Computed values

Within r2SCAN, Zn₂Cd₂SSeTe₂ (Pmm2) is found to have a volume of 27.8 Å³/atom.
KMgScN₂ (P4̄m2) (+0.8% axial strain in the [001] direction) was studied in AM05, where its volume equals 19.2 Å³/atom.
As measured, unstrained CuInS2 (I-42d) has a volume of 21.04 Å³/atom (diffraction). CuAu-ordered CuInS₂ (+1% axial strain in the [100] direction) was studied in PBEsol, where its volume equals 20.9 Å³/atom.
Within SevenNet-0 (machine-learned potential), BaSrZr₂O₆ (Fm3̄m) is found to have a volume of 15.1 Å³/atom.
HfGeSi2O8 (I-4m2) (+2% biaxial strain in the (110) plane) was studied in SevenNet-0 (machine-learned potential), where its volume equals 10.6 Å³/atom.
Within PET-MAD-S 1.6 (machine-learned potential), LaYBr3Cl3 (P-6) (+2.25% biaxial strain in the (0001) plane) is found to have a volume of 28.1 Å³/atom.
Within PET-MAD-S 1.6 (machine-learned potential), Ge₃Si (Cm) (ε_biax = -1.5% in the (001) plane) is found to have a volume of 21.7 Å³/atom.
Experimentally, unstrained InOF (Fddd) has a volume of 12.48 Å³/atom (diffraction). InOF (Fddd) (ε_biax = +1.5% in the (010) plane) was studied in PET-OMat-S (machine-learned potential), where its volume equals 13.4 Å³/atom.
Within PBEsol, InNbC₂ (P6₃mc) is found to have a volume of 15.2 Å³/atom.
When CdIn2Te4 (I-4) is measured, the volume is 34.10 Å³/atom (diffraction). Within PBE, defect chalcopyrite CdIn₂Te₄ (I4̄) is found to have a volume of 37.5 Å³/atom.
GeSi₅N₈ (Pm) was studied in PBE, where its volume equals 11.0 Å³/atom.
BaPbZr2O6 (Pmm2) (+2% biaxial strain in the (001) plane) was studied in PBE, where its volume equals 15.5 Å³/atom.
Within r2SCAN, Li₂GaAlO₄ (C2/m) is found to have a volume of 8.4 Å³/atom.
Within PBEsol, Ga₇AlN₃As₅ (Cm) is found to have a volume of 17.9 Å³/atom.
Pt2NiCu9 (P4/mmm) was studied in PW91, where its volume equals 12.4 Å³/atom.
Measurements on Nb3Ir (Pm-3n) find a volume of 16.92 Å³/atom (diffraction). Within PBEsol, A15 Nb₃Ir is found to have a volume of 16.7 Å³/atom.
Within PBE, PtRuNi₂Si₄ (Pm) is found to have a volume of 13.4 Å³/atom.
Within PBE+U, AgNiPbO₄ (Imma) is found to have a volume of 13.5 Å³/atom.
In8Te3Se2S3 (P4mm) was studied in PBE, where its volume equals 25.4 Å³/atom.
Within PBEsol, Si₂GeSn (P6̄m2) (ε_biax = +1.2% in the (0001) plane) is found to have a volume of 24.4 Å³/atom.
PtNi₃GeSi₃ (Pm) (ε_biax = +2% in the (010) plane) was studied in PBE, where its volume equals 13.6 Å³/atom.
Experimentally, TiMnO3 (R-3) has a volume of 10.89 Å³/atom (diffraction). pyrophanite (TiMnO3) (R-3) was studied in PBE (remark: not the ground state), where its volume equals 11.0 Å³/atom.
Ga₂InN₃ (R3) (-0.8% axial strain in the [0001] direction) was studied in PBEsol, where its volume equals 12.6 Å³/atom.
Ba₃HfPb₂O₉ (P4/mmm) was studied in r2SCAN, where its volume equals 15.3 Å³/atom.
Within rev-vdW-DF2, AlB₃N₄ (Pmm2) is found to have a volume of 9.6 Å³/atom.
ScAlN₂ (P3m1) (+1.5% axial strain in the [0001] direction) was studied in PBEsol, where its volume equals 12.3 Å³/atom.
In experiments on unstrained RuO2 (P42/mnm), the volume is 10.46 Å³/atom (diffraction). Within r2SCAN, rutile RuO₂ (+1% axial strain in the [001] direction) is found to have a volume of 10.4 Å³/atom.
Experiment gives ZnO (P63mc) a volume of 11.90 Å³/atom (298 K, diffraction). Within LDA, rock-salt ZnO (Fm-3m) is found to have a volume of 9.3 Å³/atom.
Within PET-OMat-S (machine-learned potential), SrBaRu₂O₆ (Fm3̄m) is found to have a volume of 12.9 Å³/atom.
In the lab, unstrained BaZrO3 (Pm-3m) shows a volume of 14.73 Å³/atom (diffraction). cubic BaZrO₃ (-1% axial strain in the [111] direction) was studied in LDA, where its volume equals 14.2 Å³/atom.
Experiment gives unstrained TiO2 (I41/amd) a volume of 11.36 Å³/atom (diffraction). anatase TiO₂ (ε_biax = +1.6% in the (100) plane) was studied in PBE, where its volume equals 11.9 Å³/atom.
TiTa₂W₃ (P2/m) (ε_biax = +2.4% in the (100) plane) was studied in PBE, where its volume equals 17.2 Å³/atom.